Simulation summary

Formula & Space group & System & Method & Remark & Result & experiment \\
\hline
La$_2$S$_2$HF & P$\bar{6}$m2 & cell parameters taken from La$_2$Se$_2$HF & GGA-PBEsol & - & elastic stiffness c13 23.67 GPa; elastic stiffness c33 100.5 GPa; elastic stiffness c44 34.86 GPa; Poisson's ratio ν$_H$ in the Hill approximation 0.252; polycrystalline longitudinal elastic wave velocity v$_l$ 4.782 km s⁻¹; isotropic aggregate V$_S$ 2.754 km s⁻¹ & - \\
Hf$_2$MnPt$_9$ & P4/mmm & - & GGA-PBEsol & - & elastic stiffness c13 200.3 GPa; elastic stiffness c33 353.4 GPa; elastic stiffness c44 136.9 GPa; largest atomic spin magnetic moment 3.947 μB; Poisson's ratio ν$_H$ in the Hill approximation 0.313; polycrystalline longitudinal elastic wave velocity v$_l$ 4.508 km s⁻¹ & - \\
Cs2N3I & P4/mbm & on the lattice of Cs2N3Br & GGA-PBEsol & - & elastic stiffness c13 17.73 GPa; elastic stiffness c33 31.87 GPa; elastic stiffness c44 13.18 GPa; Poisson's ratio ν$_H$ in the Hill approximation 0.299; polycrystalline longitudinal elastic wave velocity v$_l$ 2.912 km s⁻¹; isotropic aggregate V$_S$ 1.559 km s⁻¹ & - \\
LaFI$_2$ & R3m & - & vdW-DF-cx & - & elastic stiffness c13 7.84 GPa; elastic stiffness c33 27.45 GPa; elastic stiffness c44 8.07 GPa; Poisson's ratio ν$_H$ in the Hill approximation 0.265 & - \\
MgIr$_2$CoC & P4/mmm & - & r²SCAN & - & elastic stiffness c13 107.4 GPa; elastic stiffness c33 310.6 GPa; elastic stiffness c44 64.56 GPa; largest atomic spin magnetic moment 1.616 μB; Poisson's ratio ν$_H$ in the Hill approximation 0.292; polycrystalline longitudinal elastic wave velocity v$_l$ 5.403 km s⁻¹ & - \\
PtGe & P6$_3$/mmc & - & r²SCAN & - & elastic stiffness c13 113.1 GPa; elastic stiffness c33 359.5 GPa; elastic stiffness c44 56.81 GPa; Poisson's ratio ν$_H$ in the Hill approximation 0.361; polycrystalline longitudinal elastic wave velocity v$_l$ 4.271 km s⁻¹; isotropic aggregate V$_S$ 1.989 km s⁻¹ & - \\
UAsSe & P4/nmm & - & GGA-PBEsol & - & elastic stiffness c13 51.62 GPa; elastic stiffness c33 148.3 GPa; elastic stiffness c44 56.27 GPa; largest atomic spin magnetic moment 1.976 μB; Poisson's ratio ν$_H$ in the Hill approximation 0.270; polycrystalline longitudinal elastic wave velocity v$_l$ 4.034 km s⁻¹ & ordered moment = 1.5 μB (ZrSiS type, for U) \\
Ti2NbAl & P4/mmm & - & GGA-PBEsol & - & elastic stiffness c13 95.05 GPa; elastic stiffness c33 188.3 GPa; elastic stiffness c44 68.25 GPa; Poisson's ratio ν$_H$ in the Hill approximation 0.314; polycrystalline longitudinal elastic wave velocity v$_l$ 6.088 km s⁻¹; isotropic aggregate V$_S$ 3.171 km s⁻¹ & - \\
Mo2V2S3Te5 & P3m1 & - & rVV10 & - & elastic stiffness c13 15.41 GPa; elastic stiffness c33 54.51 GPa; elastic stiffness c44 11.95 GPa; largest atomic spin magnetic moment 0.863 μB; Poisson's ratio ν$_H$ in the Hill approximation 0.273 & - \\
PtPd$_3$Ni$_4$ & I4/mmm & - & GGA-PBEsol & - & elastic stiffness c13 188.1 GPa; elastic stiffness c33 275.9 GPa; elastic stiffness c44 128.2 GPa; largest atomic spin magnetic moment 0.771 μB; Poisson's ratio ν$_H$ in the Hill approximation 0.322; polycrystalline longitudinal elastic wave velocity v$_l$ 5.257 km s⁻¹ & - \\
Nb$_5$CoZn$_4$ & P4/mmm & - & r²SCAN & - & elastic stiffness c13 121.0 GPa; elastic stiffness c33 213.5 GPa; elastic stiffness c44 114.2 GPa; largest atomic spin magnetic moment 1.483 μB; Poisson's ratio ν$_H$ in the Hill approximation 0.302; polycrystalline longitudinal elastic wave velocity v$_l$ 5.398 km s⁻¹ & - \\
TiCr$_2$AlC$_2$ & P6$_3$/mmc & - & GGA-PBEsol & - & elastic stiffness c13 120.4 GPa; elastic stiffness c33 381.1 GPa; elastic stiffness c44 144.7 GPa; largest atomic spin magnetic moment 0.585 μB; Poisson's ratio ν$_H$ in the Hill approximation 0.196; polycrystalline longitudinal elastic wave velocity v$_l$ 8.377 km s⁻¹ & - \\
SrLiBi & P-6m2 & - & r²SCAN & - & elastic stiffness c13 7.00 GPa; elastic stiffness c33 67.57 GPa; elastic stiffness c44 13.85 GPa; Poisson's ratio ν$_H$ in the Hill approximation 0.211; polycrystalline longitudinal elastic wave velocity v$_l$ 3.283 km s⁻¹; isotropic aggregate V$_S$ 1.988 km s⁻¹ & - \\
AgAu$_3$Al$_4$O$_8$ & R$\bar{3}$m & - & BLYP+D3(BJ) & - & elastic stiffness c13 68.02 GPa; elastic stiffness c33 469.0 GPa; elastic stiffness c44 14.58 GPa; Poisson's ratio ν$_H$ in the Hill approximation 0.344; polycrystalline longitudinal elastic wave velocity v$_l$ 5.333 km s⁻¹; isotropic aggregate V$_S$ 2.602 km s⁻¹ & - \\
AlB2-type NbB$_2$ & - & - & GGA-PBEsol & - & elastic stiffness c13 193.9 GPa; elastic stiffness c33 469.8 GPa; elastic stiffness c44 235.3 GPa; Poisson's ratio ν$_H$ in the Hill approximation 0.210; polycrystalline longitudinal elastic wave velocity v$_l$ 9.223 km s⁻¹; isotropic aggregate V$_S$ 5.585 km s⁻¹ & - \\
FeAl$_2$B$_2$ & P4/mbm & - & GGA-PBEsol & - & elastic stiffness c13 90.95 GPa; elastic stiffness c33 377.9 GPa; elastic stiffness c44 91.93 GPa; largest atomic spin magnetic moment 0.090 μB; Poisson's ratio ν$_H$ in the Hill approximation 0.232; polycrystalline longitudinal elastic wave velocity v$_l$ 9.142 km s⁻¹ & - \\
LiTaTe$_2$ & P6$_3$/mmc & - & GGA-PBEsol & - & elastic stiffness c13 36.79 GPa; elastic stiffness c33 80.05 GPa; elastic stiffness c44 36.30 GPa; Poisson's ratio ν$_H$ in the Hill approximation 0.234; polycrystalline longitudinal elastic wave velocity v$_l$ 3.582 km s⁻¹; isotropic aggregate V$_S$ 2.110 km s⁻¹ & - \\
MoCo$_3$Si$_2$ & P4/mmm & cell parameters taken from MoRu$_3$Si$_2$ & GGA-PBEsol & - & elastic stiffness c13 75.68 GPa; elastic stiffness c33 197.5 GPa; elastic stiffness c44 44.05 GPa; largest atomic spin magnetic moment 0.733 μB; Poisson's ratio ν$_H$ in the Hill approximation 0.302; polycrystalline longitudinal elastic wave velocity v$_l$ 4.995 km s⁻¹ & - \\
Rh$_4$CoSi$_2$ & R$\bar{3}$m & - & GGA-PBEsol & - & elastic stiffness c13 168.4 GPa; elastic stiffness c33 337.9 GPa; elastic stiffness c44 97.46 GPa; largest atomic spin magnetic moment 1.726 μB; Poisson's ratio ν$_H$ in the Hill approximation 0.329; polycrystalline longitudinal elastic wave velocity v$_l$ 6.102 km s⁻¹ & - \\
InAl4PSb4 & I-4 & at 1 GPa & GGA-PBEsol & - & elastic stiffness c13 47.65 GPa; elastic stiffness c33 88.40 GPa; elastic stiffness c44 38.15 GPa; Poisson's ratio ν$_H$ in the Hill approximation 0.292; polycrystalline longitudinal elastic wave velocity v$_l$ 4.751 km s⁻¹; isotropic aggregate V$_S$ 2.575 km s⁻¹ & - \\
LaFe$_2$Si & P6$_3$/mmc & - & r²SCAN & - & elastic stiffness c13 51.08 GPa; elastic stiffness c33 133.6 GPa; elastic stiffness c44 14.92 GPa; largest atomic spin magnetic moment 2.020 μB; Poisson's ratio ν$_H$ in the Hill approximation 0.279; polycrystalline longitudinal elastic wave velocity v$_l$ 4.161 km s⁻¹ & - \\
Cr$_2$AlC & R3m & - & GGA-PBEsol & - & elastic stiffness c13 116.0 GPa; elastic stiffness c33 382.4 GPa; elastic stiffness c44 140.9 GPa; Poisson's ratio ν$_H$ in the Hill approximation 0.213; polycrystalline longitudinal elastic wave velocity v$_l$ 8.446 km s⁻¹; isotropic aggregate V$_S$ 5.100 km s⁻¹ & Cr2AlC (211 MAX phase, P63/mmc): longitudinal speed of sound = 7550 m/s; Cr2AlC (P63/mmc): Poisson's ratio = 0.2, transverse speed of sound = 4.45 km/s (polycrystal, ultrasonic speeds of sound) \\
Ca$_2$MgO$_3$ & P$\bar{3}$m1 & - & GGA-PBEsol & - & elastic stiffness c13 67.67 GPa; elastic stiffness c33 252.7 GPa; elastic stiffness c44 86.20 GPa; Poisson's ratio ν$_H$ in the Hill approximation 0.235; polycrystalline longitudinal elastic wave velocity v$_l$ 8.209 km s⁻¹; isotropic aggregate V$_S$ 4.830 km s⁻¹ & - \\
Mn$_4$FePtPd$_4$ & P4mm & - & GGA-PBEsol & not the ground state & elastic stiffness c13 157.0 GPa; elastic stiffness c33 202.0 GPa; elastic stiffness c44 105.6 GPa; largest atomic spin magnetic moment 3.943 μB; Poisson's ratio ν$_H$ in the Hill approximation 0.334; polycrystalline longitudinal elastic wave velocity v$_l$ 4.896 km s⁻¹ & - \\
BaGd$_2$Se$_3$ & P$\bar{3}$m1 & - & r²SCAN & not the ground state & elastic stiffness c13 50.01 GPa; elastic stiffness c33 96.74 GPa; elastic stiffness c44 52.06 GPa; largest atomic spin magnetic moment 7.035 μB; Poisson's ratio ν$_H$ in the Hill approximation 0.278; polycrystalline longitudinal elastic wave velocity v$_l$ 3.944 km s⁻¹ & - \\
Hf$_2$Ni$_2$GaBi & P$\bar{4}$m2 & - & r²SCAN & - & elastic stiffness c13 78.44 GPa; elastic stiffness c33 251.0 GPa; elastic stiffness c44 73.37 GPa; Poisson's ratio ν$_H$ in the Hill approximation 0.257; polycrystalline longitudinal elastic wave velocity v$_l$ 4.580 km s⁻¹; isotropic aggregate V$_S$ 2.621 km s⁻¹ & - \\
Mn$_2$FeSi & I4/mmm & - & LDA & - & elastic stiffness c13 206.2 GPa; elastic stiffness c33 389.2 GPa; elastic stiffness c44 164.8 GPa; largest atomic spin magnetic moment 2.047 μB; MAE per atom (> 0 for easy axis) -0.021 meV/atom; magnetocrystalline anisotropy energy density (positive for an easy axis) -0.322 MJ/m³ & - \\
ScNi$_2$Zn & P4/mmm & - & LDA & - & elastic stiffness c13 132.9 GPa; elastic stiffness c33 235.3 GPa; elastic stiffness c44 72.04 GPa; Poisson's ratio ν$_H$ in the Hill approximation 0.360 & - \\
Hf$_2$TaRu & P4/mmm & - & r²SCAN & - & elastic stiffness c13 123.5 GPa; elastic stiffness c33 230.8 GPa; elastic stiffness c44 94.03 GPa; Poisson's ratio ν$_H$ in the Hill approximation 0.292; polycrystalline longitudinal elastic wave velocity v$_l$ 4.421 km s⁻¹; isotropic aggregate V$_S$ 2.397 km s⁻¹ & - \\
Ni$_2$AuIn & P4/mmm & - & r²SCAN & - & elastic stiffness c13 141.2 GPa; elastic stiffness c33 201.4 GPa; elastic stiffness c44 93.35 GPa; Poisson's ratio ν$_H$ in the Hill approximation 0.327; polycrystalline longitudinal elastic wave velocity v$_l$ 4.497 km s⁻¹; isotropic aggregate V$_S$ 2.280 km s⁻¹ & - \\
LaMnTiSi2 & I-4m2 & - & r²SCAN & doubtful & elastic stiffness c13 60.10 GPa; elastic stiffness c33 161.2 GPa; elastic stiffness c44 74.60 GPa; largest atomic spin magnetic moment 3.547 μB; orbital contribution to the magnetic moment of the most magnetic element 0.011 μB; Poisson's ratio ν$_H$ in the Hill approximation 0.235 & - \\
VCrIr$_6$ & P4/mmm & - & LDA & - & elastic stiffness c13 246.7 GPa; elastic stiffness c33 617.1 GPa; elastic stiffness c44 299.8 GPa; largest atomic spin magnetic moment 1.247 μB; MAE per atom (> 0 for easy axis) -0.086 meV/atom; magnetocrystalline anisotropy energy density (positive for an easy axis) -1.037 MJ/m³ & - \\